{"formula": "B2 MgAg", "sg": "Pm-3m", "xc": "DFT-PBEsol", "incompressibility [GPa]": 73, "expt.": "bulk modulus = 64.8 GPa (beta', single crystal, 350 K, from single-crystal elastic constants)"}
{"formula": "AgCu5I6", "sg": "Pm, No. 6", "xc": "SevenNet-0 (machine-learned potential)", "incompressibility [GPa]": 38}
{"formula": "HfTiS4", "sg": "Pc", "xc": "DFT-PBE", "incompressibility [GPa]": 90}
{"formula": "SrEuSiGe3", "sg": "Imm2, No. 44", "xc": "PET-OMat-S (machine-learned potential)", "incompressibility [GPa]": 48}
{"formula": "LiAg2", "sg": "P2/m, No. 10", "xc": "DFT-PBEsol", "incompressibility [GPa]": 68}
{"formula": "Na2CoRuO4", "sg": "C2/m, No. 12", "xc": "PET-OMat-S (machine-learned potential)", "incompressibility [GPa]": 94}
{"formula": "Al3P2As", "sg": "Cm, No. 8", "xc": "MACE-MPA-0 (machine-learned potential)", "incompressibility [GPa]": 93}
{"formula": "Mg2SnSiN4", "sg": "I-4, No. 82", "xc": "DFT-PBEsol", "incompressibility [GPa]": 152}
{"formula": "Ge2SnN4", "sg": "Pm, No. 6", "xc": "DFT-PBEsol", "incompressibility [GPa]": 117}
{"formula": "Al3InN4", "sg": "P-43m, No. 215", "xc": "DFT-PBEsol", "incompressibility [GPa]": 184}
{"formula": "InAlGa4As6", "sg": "P3m1, No. 156", "xc": "PET-MAD-S 1.6+D3(BJ) (machine-learned potential)", "incompressibility [GPa]": 65}
{"formula": "Al4SnSiO10", "sg": "Amm2, No. 38", "xc": "MACE-MPA-0 (machine-learned potential)", "incompressibility [GPa]": 195}
{"formula": "Ag2As2S3Se3", "sg": "Cm", "xc": "PET-OMat-S (machine-learned potential)", "incompressibility [GPa]": 17}
{"formula": "Y4InCu3", "sg": "Im-3m, No. 229", "xc": "SevenNet-l3i5 (machine-learned potential)", "incompressibility [GPa]": 68}
{"formula": "Sc4AlInN6", "sg": "C2/m, No. 12", "xc": "DFT-PBEsol", "incompressibility [GPa]": 211}
{"formula": "HfVB4", "sg": "Immm", "xc": "PET-OMAD-S (machine-learned potential)", "incompressibility [GPa]": 238}
{"formula": "Zn4CdS4Se", "sg": "Cm, No. 8", "xc": "PET-MAD-S 1.6 (machine-learned potential)", "incompressibility [GPa]": 69}
{"formula": "MgZnHg6SeSTe6", "sg": "R3m, No. 160", "xc": "MACE-MPA-0 (machine-learned potential)", "incompressibility [GPa]": 37}
{"formula": "GaSc2AlN4", "sg": "Pm", "xc": "PET-OMat-S (machine-learned potential)", "incompressibility [GPa]": 149}
{"formula": "Sn2SiGe3", "sg": "Cm", "xc": "PET-MAD-S 1.6 (machine-learned potential)", "incompressibility [GPa]": 56}
{"formula": "Cd3HgTe3S", "sg": "Cm", "xc": "Stillinger-Weber (force field)", "incompressibility [GPa]": 46}
{"formula": "diamond cubic silicon", "sg": "Fd-3m, No. 227", "xc": "MACE-MPA-0 (machine-learned potential)", "incompressibility [GPa]": 86, "expt.": "bulk modulus = 97.6 GPa (diamond cubic, single crystal, 300 K, picosecond acoustics phonon imaging in DAC)"}
{"formula": "Na3S2O", "sg": "P3, No. 143", "xc": "DFT-PBEsol", "remark": "doubtful: the cell is unstable against strain in DFT", "incompressibility [GPa]": 31}
{"formula": "Hf2ScN3", "sg": "Immm, No. 71", "xc": "PET-OMAD-S (machine-learned potential)", "incompressibility [GPa]": 235}